{"compound": "Ta2Pt3", "space_group": "I4/mmm", "method": "hybrid DFT (HSE06)", "bulk modulus [GPa]": 258}
{"compound": "Bi4 O4 S1 Te1", "space_group": "Cmmm", "method": "LAK", "remark": "doubtful: the cell and its end members may not have kept one structure", "energy of mixing from Bi2O2Te and Bi2O2S in the I4/mmm structure [meV/atom]": 19.86}
{"compound": "ZrRuRhGa", "space_group": "F-43m", "system": "+1.12% shear strain between [110] and [001]", "method": "DFT-PBEsol", "density of states within about 0.2 eV of the Fermi level [states/eV per atom]": 0.099, "energy relative to the unstrained cell [meV/atom]": 0.564, "shear stress [GPa]": 1.067}
{"compound": "Ge1 Pd2", "space_group": "I4/mmm", "method": "r²SCAN+SOC", "volume [Å³/atom]": 16.4}
{"compound": "Cd1 I3 Na1", "space_group": "C2/m", "system": "cell parameters taken from AgCdI3", "method": "N12-SX", "computed band gap [eV]": 3.00}
{"compound": "Ba3GeS4O", "space_group": "R3m", "method": "PBEsol+U", "volume [Å³/atom]": 27.7}
{"compound": "Ga1 In1 P2", "space_group": "Pmc2_1", "method": "DFT-PBEsol", "formation energy [eV/atom]": -0.29}
{"compound": "K2NiF4-type Ba2ZrO4", "system": "sheared by +2.25% between the [110] and [001] axes", "method": "hybrid DFT (HSE06)", "mean distance to the nearest neighbour [Å]": 2.249, "longest distance from Ba to its first shell of neighbours [Å]": 2.990}
{"compound": "Mg3 O2 Se1", "space_group": "Cc", "method": "hybrid DFT (HSE06)", "formation energy [eV/atom]": -2.13}
{"compound": "Ba1 O6 Pb1 Ti2", "space_group": "Pmm2", "method": "DFT (LDA)", "remark": "doubtful: it includes the strain energy of another functional's geometry", "formation energy [eV/atom]": -3.11}
{"compound": "ScTa2Zn6", "space_group": "P6/mmm", "method": "AM05", "remark": "doubtful: it includes the strain energy of another functional's geometry", "formation energy [eV/atom]": -0.10}
{"compound": "Ru1 Sn1", "space_group": "P6_3/mmc", "method": "PET-OMat-S (machine-learned potential)", "remark": "without LO-TO splitting", "highest zone-center phonon [cm-1]": 204}
{"compound": "RuAl2", "space_group": "I4/mmm", "system": "-0.75% uniaxial strain along [110]", "method": "DFT-PBEsol", "lowest optical phonon at the zone centre (negative if imaginary) [cm⁻¹]": 252.6}
{"compound": "O12 Sc5 W1 Y1", "space_group": "P1", "system": "biaxially strained by +2% in the (001) plane", "method": "DFT-PBEsol", "volume [Å³/atom]": 11.8}
{"compound": "C3 Ge1 Pb3 Sn1", "space_group": "Amm2", "method": "HISS", "computed band gap [eV]": 0.00}
{"compound": "Cu2 Hg1 S2 Sn1 Te2", "space_group": "Fmm2", "method": "MS-PBEl", "remark": "doubtful: it includes the strain energy of another functional's geometry", "formation energy [eV/atom]": -0.14}
{"compound": "Al3 As1 P2", "space_group": "Imm2", "method": "DFT (LDA)", "computed band gap [eV]": 1.38}
{"compound": "Cu1 P1 S3", "space_group": "P4_2/mnm", "system": "under 8 GPa pressure", "measured": "Cu1 P1 S3 (P42/mnm) at ambient pressure: band gap = 2.2 eV (298 K, UV-vis diffuse reflectance)", "method": "DD-RSH-CAM", "computed smallest direct gap [eV]": 2.505}
{"compound": "weberite-type La3TaO7", "system": "+1% [100] uniaxial strain, lateral dimensions fixed", "method": "DFT (r2SCAN)", "mean distance to the nearest neighbour [Å]": 2.165, "shortest distance from Ta to its first shell of neighbours [Å]": 1.997, "longest distance from Ta to its first shell of neighbours [Å]": 2.000}
{"compound": "roquesite (CuInS2)", "measured": "bulk modulus = 71.1 GPa (chalcopyrite)", "method": "DFT (r2SCAN)", "bulk modulus [GPa]": 73}
{"compound": "Al1 Ir3 V2", "space_group": "P4/mmm", "method": "AM05", "volume [Å³/atom]": 13.4}
{"compound": "Pb1 S5 Sr4", "space_group": "I4/mmm", "method": "DFT (r2SCAN)", "electron effective mass [m_e]": 0.24}
{"compound": "As2 In6 P1 Sb3", "space_group": "C2/m", "method": "TM", "remark": "doubtful: it includes the strain energy of another functional's geometry", "formation energy [eV/atom]": -0.03}
{"compound": "ScTaO4", "space_group": "I-4m2", "method": "DFT-PBEsol", "elastic Debye temperature [K]": 428.0}